Hf₂TaRu (space group P4/mmm) by TM => density of states within about 0.2 eV of the Fermi energy 0.889 states/eV per atom, ⟨vF⟩ 4.256 10⁵ m/s
Ir₃Se₄ (space group R3̄m) by vdW-DF-cx => density of states within about 0.2 eV of the Fermi energy 0.773 states/eV per atom
iron digermanide (FeGe₂) (space group C2/m) by GGA-PBEsol => density of states within about 0.2 eV of the Fermi energy 0.419 states/eV per atom, spin polarization P close to the Fermi level 26.50 %, Hill-averaged shear modulus GH 83.22 GPa, E_VRH 209.3 GPa, maximum local spin moment 0.437 Bohr magnetons, Poisson's ratio (Hill) 0.258; vs observed: FeGe2 (I4/mcm): ordered moment 1.2 μB (for Fe)
Pd5PbSb (space group P4/mmm) by GGA-PBEsol => density of states within about 0.2 eV of the Fermi energy 0.394 states/eV per atom
B1 zinc telluride by GW (G0W0 from PBEsol) => density of states within about 0.2 eV of the Fermi energy 0.475 states/eV per atom, ⟨vF⟩ 6.318 10⁵ m/s
YGaSnSi (space group P4/mmm) by GGA-PBEsol => density of states within about 0.2 eV of the Fermi energy 0.416 states/eV per atom, Hill-averaged shear modulus GH 35.61 GPa, E_VRH 92.05 GPa, single-crystal elastic constant C11 115.7 GPa, single-crystal elastic constant C12 60.85 GPa, single-crystal elastic constant C13 49.98 GPa
PtNb₂S₆ (space group C2/m), at a pressure of 1.5 GPa by GFN1-xTB (tight binding) (remark: doubtful: it relaxed to a cell whose proportions differ from the given one's by over 8%) => density of states within about 0.2 eV of the Fermi energy 0.352 states/eV per atom
CaNiSi₂ (space group R3̄m) by HSE => density of states within about 0.2 eV of the Fermi energy 0.231 states/eV per atom, ⟨vF⟩ 8.462 10⁵ m/s, total-energy difference E − E_Cmcm -8.84 meV atom⁻¹, Poisson's ratio (Hill) 0.257, longitudinal sound velocity vl (polycrystalline) 6.561 km s⁻¹, isotropic aggregate VS 3.752 km s⁻¹